Calculated properties

We ran r2SCAN+rVV10 on Nb3SiTe6 in Pc and found that its average volume per atom is 26.3 Å³ per atom. Experiment gives Nb3SiTe6 (Pnma) a volume of 25.47 Å³/atom (diffraction).

When Lu2GeWO8 in I-4, tetragonal is calculated with DFT-HSE06, the average volume per atom is 11.5 Å³ per atom.

When Tl2InGaTe4 in I-42m, tetragonal is calculated with DFT-r2SCAN, the average volume per atom is 33.0 Å³ per atom.

We ran HSE06+D3 on BaHfSe3 in P63/mmc, hexagonal and found that its average volume per atom is 26.9 Å³ per atom.

We ran DFT-r2SCAN on CuNi2Sb2O6(OH)4 in P21/c, monoclinic and found that its average volume per atom is 8.9 Å³ per atom.

When YAgTe2 in Fd-3m, cubic is calculated with r2SCAN+rVV10, the average volume per atom is 28.8 Å³ per atom.

When Li2MnO2 in C2, monoclinic is calculated with r2SCAN+rVV10, the average volume per atom is 9.9 Å³ per atom. When Li2MnO2 (P-3m1) is measured, the volume is 9.38 Å³/atom (diffraction).

When WXe2Cl6 in Fm-3m, cubic is calculated with r2SCAN+rVV10, the average volume per atom is 34.5 Å³ per atom.

We ran r2SCAN+rVV10 on silicon diphosphide in C2, monoclinic and found that its average volume per atom is 18.9 Å³ per atom. In experiments on SiP2 (Pa-3), the volume is 15.28 Å³/atom (diffraction).

When MoCrB4 in P63mc, hexagonal is calculated with DFT-r2SCAN, the average volume per atom is 8.5 Å³ per atom.

We ran DFT-r2SCAN on Ca2Mo3O8 in P63mc and found that its average volume per atom is 12.6 Å³ per atom.

We ran DFT-r2SCAN on NiPdF6 in R-3, rhombohedral and found that its average volume per atom is 11.6 Å³ per atom.

We ran DFT-PBE on L12 Fe3Ga and found that its average volume per atom is 12.2 Å³ per atom. In the lab, Fe3Ga (Pm-3m) shows a volume of 12.67 Å³/atom (diffraction).

When Co5O8 in Imm2, orthorhombic is calculated with r2SCAN+U, the average volume per atom is 9.9 Å³ per atom.

When cubic perovskite barium manganite is calculated with DFT-r2SCAN, the average volume per atom is 11.8 Å³ per atom. Experimentally, BaMnO3 (P63/mmc) has a volume of 13.54 Å³/atom (diffraction).

We ran DFT-PBE on LuPtAu in F-43m and found that its average volume per atom is 23.4 Å³ per atom.

When SnO in P213 is calculated with DFT-PBE, the average volume per atom is 19.0 Å³ per atom. Experimentally, SnO (P4/nmm) has a volume of 17.46 Å³/atom (diffraction).

We ran DFT-PBE on PdPb5Bi4 in I-4, tetragonal and found that its average volume per atom is 31.7 Å³ per atom.

We ran DFT-PBE on Rb2Mn3S4 in Ibam, orthorhombic and found that its average volume per atom is 24.2 Å³ per atom.

When CsRbMoO4 in P63mc is calculated with DFT-PBE, the average volume per atom is 25.8 Å³ per atom.

When hexagonal ZIS in P3m1, trigonal is calculated with r2SCAN+rVV10, the average volume per atom is 22.7 Å³ per atom. Measurements on ZnIn2S4 (R3m) find a volume of 22.65 Å³/atom (diffraction).

We ran r2SCAN+D4 on ThMoO4(TeO3) in P3m1, trigonal and found that its average volume per atom is 18.1 Å³ per atom.

We ran DFT-r2SCAN on MnNi4H3 in Cm, monoclinic and found that its average volume per atom is 7.7 Å³ per atom.

We ran DFT-r2SCAN on CsY2F7 in Cmmm, orthorhombic and found that its average volume per atom is 17.7 Å³ per atom.